Simulation summary

CoGa3Gd2 in P6/mmm was studied in DFT (r2SCAN), where its maximum atomic magnetic moment μ_max equals 7.23 Bohr magnetons, its spontaneous magnetization equals 1.34 T, its modulus of the electron spin polarization P(EF) equals 32 % and its E(lowest non-FM order) − E(FM) equals -67.1 meV per magnetic atom.

cubic perovskite CsF3Zn was studied in PBE0, where its calculated band-gap energy equals 6.91 eV.

Within r²SCANh, S2TlY in R-3m is found to have a calculated direct band gap of 3.49 eV, a calculated energy gap including spin-orbit interaction of 2.08 eV, a theoretical density of 5.66 g/cm^3 and an E_hull (compound itself excluded from the hull) of -33 meV/atom.

In experiments on PbWO4 (I41/a), the band gap is 3.9 eV (scheelite). Within an optimally tuned hybrid with spin-orbit coupling, scheelite-type PbWO4 in I41/a is found to have a calculated band-gap energy of 4.67 eV.

double perovskite La2FeCrO6 in R-3 was studied in r²SCAN+rVV10, where its volume per atom equals 11.8 Å³ per atom.

Li3O6SbZn2 in C2/m was studied in hybrid DFT (HSE06), where its calculated direct band gap equals 4.71 eV.

Within r²SCAN+rVV10, Au2P2Pb in Cmcm is found to have a rigidity modulus of 31 GPa and a Young modulus of 85 GPa.

Within DFT (r2SCAN), F6HgMgRb2 in Fm-3m is found to have an ε_elec from r2SCAN of 2.33.

KLiMo4Nd2O16 in C2/c was studied in r²SCAN+rVV10 (remark: 4f moments left out), where its magnetic moment equals 0.00 μB per atom.

Mg4Tl5Tm in P4/m was studied in DFT (r2SCAN), where its theoretical density equals 8.86 g/cm^3, its E_hull (compound itself excluded from the hull) equals 26 meV/atom and its N(EF) equals 0.45 per eV per atom.

Ba11O13V in P4/mmm was studied in r²SCAN+U, where its formation enthalpy equals -2.86 eV per atom.

Li2MgO4Si in I-4 was studied in DFT (r2SCAN), where its formation enthalpy equals -2.80 eV per atom.

Pt3Sc2Zn in P-3m1 was studied in DFT (r2SCAN), where its magnetic moment equals 0.00 μB per atom.

NaO2 in P2_1/c was studied in DFT (r2SCAN), where its calculated band-gap energy equals 0.48 eV.

Within hybrid DFT (HSE06), CrGeO4 in I4_1/a is found to have a volume per atom of 9.3 Å³ per atom.

Ba2I2Se in R-3m was studied in DFT (r2SCAN), where its magnetic moment equals 0.00 μB per atom.

Within DFT (r2SCAN), KCaPd2H6 in Fm-3m is found to have a formation enthalpy of -0.42 eV per atom.

Within r²SCAN+rVV10, NdSb2Sn2 in P4/nmm (remark: 4f moments left out) is found to have a magnetic moment of 0.00 μB per atom.

O6PbV2 in C2/m was studied in r²SCAN+rVV10, where its mean discharge potential against lithium with a lower cut-off of 0.05 V equals 1.06 V, its specific capacity for lithium down to 0.05 V equals 1042 mAh/g and its volumetric change when discharged against lithium to a 0.05 V cut-off equals 111 %.

Within hybrid DFT (HSE06), As2CdNa2Ra in Pmc2_1 is found to have a calculated band-gap energy of 0.38 eV.

Measurements on Bi2STe2 (R-3m) find a volume of 32.29 Å³/atom (diffraction). tetradymite (Bi2STe2) was studied in r²SCAN+D4, where its volume per atom equals 32.2 Å³ per atom.

Within DFT-PBE, NiB2S2 in P-3m1 is found to have a rigidity modulus of 75 GPa and a Young modulus of 190 GPa.

F15ScV2Zr2 in R3c was studied in r²SCAN+U (remark: the magnetic order is undecided), where its magnetic moment equals 0.00 μB per atom.

Co5O6 in C2/m was studied in r²SCAN+U, where its spontaneous magnetization equals 0.10 T.